Simulation summary

crystal; space group; system; lab value; functional; remark; result
CsKAgSb; P21/m, No. 11; -3.6% biaxial strain parallel to (001), zero out-of-plane strain; -; MACE-MPA-0 (machine-learned potential); -; lowest optical-branch frequency at the BZ center (negative for an imaginary mode) 35.54 cm⁻¹
Ba8Si3GeO16; Pm, No. 6; -; -; r2SCAN; -; atomic volume 16.2 Å3/atom
Pb4S3Se; C2/m; -; -; PET-OMat-S (machine-learned potential); -; formation energy from the elements -0.55 eV atom⁻¹
TiRh7; Fm-3m, No. 225; (001) plane strained biaxially by +1%; -; r2SCAN+SOC; -; atomic volume 14.0 Å3/atom
FrNbN2; Fd-3m, No. 227; -; -; rMS-RPBEl; -; atomic volume 22.5 Å3/atom
KTlPbI4; Cm, No. 8; -; -; evGW@r2SCAN; -; calculated band gap E_g 3.84 eV
La4Ga2Si3Ge3; C2, No. 5; -; -; SevenNet-0 (machine-learned potential); doubtful: it relaxed to a cell whose proportions differ from the given one's by over 8%; formation energy from the elements -0.72 eV atom⁻¹
Tl2Ga2AlAs5; R3m; -; -; r2SCAN; -; atomic volume 25.8 Å3/atom
CaAg2Ga3; P6/mmm; on the lattice of CaPd2Ga3; -; WC; -; near-Fermi-level density of states (DOS, window half-width ≈ 0.2 eV) 0.249 states/eV per atom
ZrTiVS6; P3m1, No. 156; at the lattice parameters of ZrTiSnS6; -; r2SCAN+D3(BJ); -; "avg. NN distance r_NN 2.483 Å; mean V-site bond distance (CN = 6) 2.438 Å"
Ru3PtNi2; P3m1; -; -; vdW-DF; -; atomic volume 13.9 Å3/atom
scheelite-type CaMoO4; -; -; C33 = 125.86 GPa (single crystal), C44 = 36.9 GPa (single crystal, 293 K), Poisson's ratio = 0.29, longitudinal speed of sound = 5.634 km/s (293 K, Hill average from single-crystal elastic constants), transverse speed of sound = 3.06 km/s (293 K, Hill average from single-crystal elastic constants), Debye temperature = 432.8 K (298 K, from elastic constants, Hill average from single-crystal elastic constants, ultrasonic pulse); PBEsol; -; "elastic modulus C33 126.8 GPa; elastic modulus C44 33.00 GPa; ν_VRH 0.306; polycrystalline longitudinal sound velocity 5.498 km s⁻¹; transverse sound velocity v_t of the polycrystalline aggregate 2.905 km s⁻¹; Debye temperature from elastic constants 413.4 K"
CdHgZn3Se5; R3m; -; -; r2SCAN-L; -; effective mass of electrons 0.07 m_e
Y3Ni2O6; I4/mmm, No. 139; -; -; TM; -; near-Fermi-level density of states (DOS, window half-width ≈ 0.4 eV) 0.191 states/eV per atom
nine-layer rhombohedral BaRuO3; -; [11-20] axis strained uniaxially by -3.6%; -; HSE06; -; "E(ε) − E(0) 8.262 meV/atom; uniaxial tensile stress (negative in compression) -5.165 GPa"
SnS2; Fd-3m, No. 227; strained +3.6% in shear between [001] and [110]; unstrained SnS2 (P-3m1): electronic permittivity = 7.6 (in the basal plane, infrared reflectivity), refractive index = 2.85 (in the basal plane); PBEsol; doubtful; "mean electronic dielectric constant ε_∞ 7.344; directionally averaged long-wavelength refractive index 2.710"
Cu2ZnGeS3Te; Cm, No. 8; strained +3% in shear between [001] and [010]; -; SevenNet-l3i5+D3(BJ) (machine-learned potential); -; lowest optical-branch frequency at the BZ center (negative for an imaginary mode) 59.51 cm⁻¹
Au2Cd3; P-3m1, No. 164; -; -; r2SCAN+rVV10; -; atomic volume 20.8 Å3/atom
PbCdBr2I2; C2/m, No. 12; -; -; N12; -; calculated band gap E_g 2.42 eV
NaScS2; P-3m1, No. 164; -; -; GW (G₀W₀@HSE06); -; calculated minimum direct band gap 4.597 eV
InGa2B2As5; R3m; -; -; PBEsol; -; "elastic modulus C44 42.67 GPa; ν_VRH 0.263; empirically predicted hardness H_V 6.650 GPa; polycrystalline longitudinal sound velocity 5.020 km s⁻¹; transverse sound velocity v_t of the polycrystalline aggregate 2.848 km s⁻¹; Debye temperature from elastic constants 347.9 K"
Cd2Ge2PSbAs2; C2, No. 5; -; -; SevenNet-l3i5 (machine-learned potential); -; "Voigt–Reuss–Hill shear modulus 16.11 GPa; modulus of elasticity (Hill average) 43.52 GPa; highest Gamma-point phonon wavenumber of the calculated cell 338.9 cm⁻¹; ν_VRH 0.351; polycrystalline longitudinal sound velocity 3.686 km s⁻¹; transverse sound velocity v_t of the polycrystalline aggregate 1.766 km s⁻¹"
GaSeH; P1, No. 1; -; -; rVV10; -; lowest optical-branch frequency at the BZ center (negative for an imaginary mode) 53.89 cm⁻¹
WNi4; I4/m; -; volume = 11.67 Å³/atom (diffraction); rMS-RPBEl; -; atomic volume 11.4 Å3/atom